{"formula": "orthorhombic Mg2Cd3Se2Te3", "sg": "Imm2", "xc": "r2SCAN meta-GGA", "mean atomic volume [Å3/atom]": 31.9}
{"formula": "monoclinic ordered Sc0.5Ga0.5N", "sg": "C2/m", "xc": "r2SCAN meta-GGA", "average distance from the Ga site to its 6 nearest neighbors [Å]": 2.169}
{"formula": "monoclinic ordered Sr0.25Ca0.75Ge", "sg": "Cm", "case": "[100] axis strained uniaxially by -1%", "xc": "HSE12s", "DOS within ~0.2 eV of EF [states/eV per atom]": 0.340, "E(ε) − E(0) [meV atom⁻¹]": 0.578, "axial stress under uniaxial loading (tensile positive) [GPa]": -0.752}
{"formula": "tetragonal ordered Hf0.5Zr0.5Rh3", "sg": "P4/mmm", "xc": "r2SCAN meta-GGA", "intrinsic resistivity at 300 K [uOhm cm]": 11.4}
{"formula": "trigonal In4Ga2As3Sb3", "sg": "P3m1", "case": "[1-100] axis strained uniaxially by +1%", "xc": "PET-OMat-S (machine-learned potential)", "remark": "without LO-TO splitting", "highest Γ-point phonon frequency [cm⁻¹]": 226}
{"formula": "monoclinic VPb2I6", "sg": "C2/m", "xc": "rVV10", "magnetic moment per atom [μB per atom]": 0.33}
{"formula": "monoclinic TaNb3N4O4", "sg": "Cm", "xc": "AM05", "remark": "doubtful: it includes the strain energy of another functional's geometry", "mixing energy relative to TaNO and NbNO in the C2/m structure [meV atom⁻¹]": 6.797}
{"formula": "Li2ZnSnSeTe3", "sg": "Cm", "xc": "HSE06 hybrid DFT", "CBM effective mass [mₑ]": 0.24}
{"formula": "monoclinic KRbAuBr3F", "sg": "Pm", "xc": "r2SCAN meta-GGA", "remark": "without LO-TO splitting", "highest Γ-point phonon frequency [cm⁻¹]": 283}
{"formula": "IrAl5", "sg": "I4/mcm", "xc": "HSE06 hybrid DFT", "DOS within ~0.4 eV of EF [states/eV per atom]": 0.221}
{"formula": "rhombohedral CaIrGaAl", "sg": "R3m", "xc": "OFR2", "remark": "doubtful: it includes the strain energy of another functional's geometry", "formation energy [eV/atom]": -0.63}
{"formula": "trigonal Li3YSc2S3Te3", "sg": "P31m", "case": "ε_biax = +1.6% in the (10-10) plane", "xc": "GLLB-SC", "calculated electronic band gap [eV]": 2.25}
{"formula": "HfTaB4", "sg": "Pmmm", "xc": "WC", "DOS within ~0.2 eV of EF [states/eV per atom]": 0.233}
{"formula": "hexagonal BI3", "sg": "P63/m", "xc": "vdW-DF-C09", "mean atomic volume [Å3/atom]": 36.2, "measured": "volume 38.48 Å³/atom (diffraction)"}
{"formula": "hexagonal Cd2MnS3", "sg": "P63mc", "xc": "PBE0", "remark": "not the ground state", "magnetic moment per atom [μB per atom]": 0.83}
{"formula": "monoclinic ordered SnSe1.75S0.25", "sg": "Cm", "xc": "r2SCAN meta-GGA", "remark": "doubtful: it includes the strain energy of another functional's geometry", "formation energy [eV/atom]": -0.43}
{"formula": "orthorhombic ordered In0.8Ga0.2As", "sg": "Imm2", "xc": "DFT (PBEsol)", "remark": "without LO-TO splitting", "highest Γ-point phonon frequency [cm⁻¹]": 242, "measured": "In0.8Ga0.2As (alloy, F-43m): highest zone-centre phonon 250 cm⁻¹ (far-infrared reflectivity)"}
{"formula": "trigonal K3Ta2BiO9", "sg": "P-3m1", "xc": "r2SCAN meta-GGA", "formation energy [eV/atom]": -2.36}
{"formula": "rhombohedral YNi2Ge", "sg": "R-3m", "xc": "TPSS", "mean atomic volume [Å3/atom]": 16.4}
{"formula": "orthorhombic VIrO4", "sg": "Cmmm", "xc": "PBEsol+DMFT", "calculated electronic band gap [eV]": 0.00}
{"formula": "tetragonal Cu2SiO4", "sg": "I-42d", "xc": "HSE06 hybrid DFT", "magnetic moment per atom [μB per atom]": 0.29}
{"formula": "orthorhombic LaZn2AlGe", "sg": "Imm2", "xc": "rSCAN", "calculated electronic band gap [eV]": 0.00}
{"formula": "tetragonal BSi2As", "sg": "I-42d", "xc": "r2SCAN meta-GGA", "mean atomic volume [Å3/atom]": 16.2}
{"formula": "tetragonal B3As2Sb", "sg": "I-4m2", "xc": "PBE0", "calculated electronic band gap [eV]": 2.21}
{"formula": "MgPdInSn", "sg": "P3m1", "xc": "HSE06 hybrid DFT", "calculated electronic band gap [eV]": 0.00}
{"formula": "scheelite-type YVO4", "xc": "mBJ", "calculated min. direct gap [eV]": 3.483, "measured": "YVO4 (I41/amd): optical gap 4.0 eV (approximate absorption edge)"}
{"formula": "rhombohedral Nb3WS8", "sg": "R-3m", "xc": "GFN1-xTB (tight binding)", "remark": "doubtful: the cell and its end members may not have kept one structure", "mixing energy relative to NbS2 and WS2 in the R-3m structure [meV atom⁻¹]": -23.44}
{"formula": "Ta8Au", "sg": "I4/mmm", "xc": "DFT (PBEsol)", "bulk modulus B0 [GPa]": 212}
{"formula": "rhombohedral InGa3P3Sb", "sg": "R3m", "case": "with the lattice vectors of InAl3P3Sb", "xc": "HSE06 hybrid DFT", "calculated min. direct gap [eV]": 0.321}
{"formula": "hexagonal Y3IrPd2Al3", "sg": "P-62m", "xc": "DFT (PBEsol)", "mean atomic volume [Å3/atom]": 19.2}
{"formula": "rhombohedral LaNaSeTe", "sg": "R-3m", "xc": "DFT (PBEsol)", "minimum optical phonon frequency ω_min at the Γ point (imaginary modes negative) [cm⁻¹]": 46.13}
{"formula": "MgNiCuZn", "sg": "F-43m", "xc": "PET-OMat-S (machine-learned potential)", "mean atomic volume [Å3/atom]": 13.4}